Simulation summary

With PBEsol, we obtain for Ba₂H₃Br (No. 164) (under +1.5% shear between [11-20] and [1-100]) a total energy per atom referenced to zero strain of 0.326 meV/atom and a τ_shear of 0.336 GPa. Calculations on GaCd₂AgTe₄ (No. 121) with PET-OMat-S (machine-learned potential) (remark: without LO-TO splitting) yield an ω_max(Γ) of 185 cm⁻¹. Calculations on LiCaCoH6 (F-43m) with PBEsol (remark: without LO-TO splitting) yield an ω_max(Γ) of 1888 cm⁻¹. Calculations on ordered HfPtSTe₂.₅Se₀.₅ (No. 8) with r2SCAN yield a softest optical mode frequency at q = 0 (negative if unstable) of 52.20 cm⁻¹. With PBEsol+D3(BJ), we obtain for Zn₃Ca₂ (No. 164) an E_form of -0.12 eV per atom. Calculations on Na3WO3F3 (R3) with HSE06 yield a softest optical mode frequency at q = 0 (negative if unstable) of 125.1 cm⁻¹. Calculations on Al₂CaTe₄ (No. 125) with PBEsol (remark: without LO-TO splitting) yield an ω_max(Γ) of 363 cm⁻¹. With HSE06+D3(BJ), we obtain for HgLiI₃ (No. 12) an atomic volume of 34.1 Å³ per atom. Calculations on ordered RbSbS₀.₅Te₀.₅Se (No. 1) with HSE06 (remark: doubtful: it includes the strain energy of another functional's geometry) yield a mixing enthalpy with respect to P1 Rb₂Sb₂SSe₃ and P1 Rb₂Sb₂STe₃ of 6.670 meV/atom. With BEEF-vdW, we obtain for CoTe₅ (No. 10) (remark: doubtful) a N(E) within ~0.2 eV of EF of 0.523 states/eV per atom. Calculations on vanadium(V) oxide (V₂O₅) (No. 12) (lattice fixed to that of Nb₂O₅) with r2SCAN yield a calculated minimum direct band gap of 1.244 eV. Experiment gives unstrained V2O5 (Pmmn) a smallest direct gap of 2.3 eV (powder, diffuse reflectance). With r²SCAN+SOC, we obtain for ScLa₂Ge₂ (No. 71) an atomic volume of 26.5 Å³ per atom. Calculations on calcium acetylide-II (No. 15) with r2SCAN (remark: without LO-TO splitting) yield an ω_max(Γ) of 1924 cm⁻¹. In experiments on it, the highest zone-centre phonon is 1874 cm⁻¹ (powder, Raman). With SOGGA, we obtain for AgCo₂Zr₂ (No. 12) (remark: doubtful) an atomic volume of 15.8 Å³ per atom. With PBEsol, we obtain for Ge₃Si₂C (No. 119) (ε_biax = +0.5% in the (001) plane) a N(E) within ~0.2 eV of EF of 0.054 states/eV per atom, a total energy per atom referenced to zero strain of 0.468 meV/atom and a mean biaxial stress (tension positive) of 0.878 GPa. With PET-OMat-S (machine-learned potential), we obtain for zinc blende beryllium sulphide (No. 216) (under biaxial strain of +3% in the (001) plane, other dimensions fixed) a total energy per atom referenced to zero strain of 16.62 meV/atom and a mean biaxial stress (tension positive) of 5.794 GPa. Calculations on ordered TaW₀.₅Mo₀.₅P₂ (No. 25) with MACE-MPA-0 (machine-learned potential) yield an atomic volume of 14.8 Å³ per atom. Calculations on AlB₂P₂Sb (No. 156) with RPA@r²SCAN yield an E_form of -0.12 eV per atom. With r2SCAN, we obtain for Mg2SSe (I-42d) an atomic volume of 24.4 Å³ per atom. With r2SCAN, we obtain for Al₃Co₂Ti (No. 123) a basal-plane resistivity due to electron-phonon scattering at room temperature of 13.43 micro-ohm cm, a c-axis electron-phonon resistivity at room temperature of 15.46 micro-ohm cm, a total EPC strength λ of 0.190 and a mean free path of electrons at room temperature of 14.11 nm. With r2SCAN, we obtain for ordered In₀.₂₅Al₀.₇₅P₀.₂₅Sb₀.₇₅ (No. 160) (under uniaxial strain of -3% in the [11-20] direction) a total energy per atom referenced to zero strain of 7.319 meV/atom and a uniaxial stress (+ tensile, − compressive) of -2.781 GPa. Calculations on Al₂CuLiSe₄ (No. 82) with GW (G₀W₀@r²SCAN) yield a calculated minimum direct band gap of 2.876 eV. Calculations on LiFeF4 (Cmmm) with HSE06 yield an atomic volume of 11.1 Å³ per atom. Calculations on NiTa (No. 123) with HSE06 yield a calculated VBM–CBM gap of 0.00 eV.